Computed values

Mn$_2$Fe$_4$Ge$_2$C (Fmmm, orthorhombic)
functional: r2SCAN
ρ × λ (worst axis): 26.8 ×10⁻¹⁶ Ω m²

Sc2MgCu2Au2Al (P-4m2)
functional: r2SCAN
aluminum 3p occupation number per atom: 2.8
normalized first moment of the occupied Al 3p projected density of states about E$_F$: -3.29 eV

Sr7V4Te12O41 (P-1)
functional: r2SCAN
vanadium 3d occupation number per atom: 3.0
centroid of the occupied V 3d PDOS (E$_{VBM}$ = 0): -3.19 eV
tellurium 5s occupation number per atom: 1.4
centroid of the occupied Te 5s PDOS (E$_{VBM}$ = 0): -7.93 eV
tellurium 5p occupation number per atom: 1.9
centroid of the occupied Te 5p PDOS (E$_{VBM}$ = 0): -4.08 eV

K$_3$ZrSe$_3$ (C2/m, monoclinic)
functional: r2SCAN+SOC
magnitude of the valence-band spin splitting: 0.00 meV
spin-splitting parameter α of the valence band: 0.00 eV Å
conduction-band spin splitting Δ$_c$: 0.00 meV
SOC-induced spin-splitting parameter α (conduction band): 0.00 eV Å

VMnFeGa (F$\bar{4}$3m, cubic)
functional: r2SCAN
local magnetic moment on V: -1.59 μB
local magnetic moment on Mn: 3.43 μB
local magnetic moment on Fe: 2.78 μB
measured: VMnFeGa (alloy, disordered L2_1-type Heusler, Fe/Mn mixed 50:50, Fm-3m): ordered moment = 0.81 μB (for Mn, 3 K, powder neutron diffraction)

YScZnIn (F-43m)
functional: r2SCAN
bulk modulus B: 70 GPa

K$_2$CoCl$_2$F$_4$ (C2/m, monoclinic)
functional: r2SCAN+U
shortest Co–F distance: 1.79 Å
shortest Co–Cl distance: 2.25 Å
shortest K–F distance: 2.78 Å

Ba$_3$BiSn$_2$O$_9$ (P$\bar{3}$m1, trigonal)
functional: r2SCAN
C11: 256 GPa
C12: 83.9 GPa
C13: 89.0 GPa
C33: 251 GPa
C44: 91.7 GPa
C14: -7.7 GPa

Sr$_5$ZrTi$_4$O$_{15}$ (Cmmm, orthorhombic)
functional: r2SCAN
average Bader charge of Sr: 1.63 e
average Bader charge of Zr: 2.63 e
average Bader charge of Ti: 2.34 e
average Bader charge of O: -1.34 e

TlCoCrF$_6$ (Cm, monoclinic)
functional: r2SCAN+U
mean-field ordering temperature: 20 K
paramagnetic Curie temperature θ$_p$: -29 K
magnon energy bandwidth: 4.8 meV

Cs$_2$NaMo$_3$F$_{12}$ (R$\bar{3}$m, rhombohedral)
functional: r2SCAN+U
density of states effective mass for electrons: 1.1 m0
effective density of states for electrons at T = 300 K: 2.7e+19 cm⁻³
energy offset of the next same-spin conduction band: 0.05 eV
ΔE from CBM to opposite-spin CBM: 0.00 eV
hole effective mass: 7.0 m0
hole density-of-states effective mass: 9.2 m0

CaYMgZn (P4mm, tetragonal)
functional: r2SCAN
net spin moment: 0.10 μ_B/atom

YMgRu (P-62m)
functional: r2SCAN
remark: metallic, and in good metals electrons carry most of the heat
B/G ratio: 2.30
compressional wave velocity: 4.86 km s⁻¹
shear sound velocity: 2.55 km s⁻¹
average acoustic velocity: 2.85 km s⁻¹
Debye temperature θ$_D$: 311 K
minimum lattice thermal conductivity: 0.74 W/m·K

Li$_4$TcH$_6$ (C2/c, monoclinic)
functional: r2SCAN
magnetisation μ$_{0M}$: 0.12 T

NiIrGaAl (P4mm, tetragonal)
functional: r2SCAN
ρ × λ (worst axis): 13.3 ×10⁻¹⁶ Ω m²

LiMnAlF$_6$ (P$\bar{3}$1c, trigonal)
functional: r2SCAN+U
maximum spin moment within an atomic sphere: 4.32 μB
mean spin splitting ⟨ΔE$_s$⟩ of the filled bands (topmost 1 eV): 0.002 eV
mean spin-splitting energy over the first 1 eV of the unoccupied bands: 0.005 eV
min E(other magnetic orders) − min E(altermagnetic orders): 0.2 meV per magnetic atom

La$_4$PdIn (C2/c, monoclinic)
functional: r2SCAN
mean Bader basin volume V$_{Bader}$ of La: 30.1 Å³
mean Bader basin volume V$_{Bader}$ of Pd: 27.0 Å³
mean Bader basin volume V$_{Bader}$ of In: 39.4 Å³

Zr$_2$Ni$_2$AlSb (I$\bar{4}$2d, tetragonal)
functional: r2SCAN
modulus of the nickel nuclear quadrupole coupling e²Qq/h: 14.5 MHz
highest ν$_{NQR}$(Ni): 8.27 MHz
principal component of the electric field gradient at the aluminum site: -0.29 ×10²¹ V/m²
Al quadrupolar asymmetry parameter η$_Q$: 0.00
modulus of the aluminum nuclear quadrupole coupling e²Qq/h: 1.04 MHz
highest ν$_{NQR}$(Al): 0.312 MHz

NaTl2RuCl6 (Fm-3m, #225)
functional: r2SCAN+rVV10
energy above hull (E$_{hull}$): 38 meV/atom
E$_{coh}$: 3.28 eV/atom
ρ$_{calc}$: 4.98 g/cc
heat of formation with spin-orbit effects included: -1.206 eV/atom

NaPmPt4 (F-43m)
functional: r2SCAN
V/N: 18.4 Å³/atom

AgAlSe$_2$ (P4$_2$/m, tetragonal)
functional: r2SCAN+rVV10
bulk modulus B: 15 GPa

La$_3$Pd$_2$Pt (Cmmm, orthorhombic)
functional: r2SCAN
platinum 5d occupation number per atom: 8.9
normalized first moment of the occupied Pt 5d projected density of states about E$_F$: -3.50 eV

Li$_4$PoO$_4$ (Cmcm, orthorhombic)
functional: r2SCAN
V/N: 11.2 Å³/atom

Na$_4$MgU$_3$N$_8$ (R$\bar{3}$m, rhombohedral)
functional: r2SCAN
hole effective mass m$_h$* in the (001) plane: 4.1 m0
effective mass of holes in the c direction: 33 m0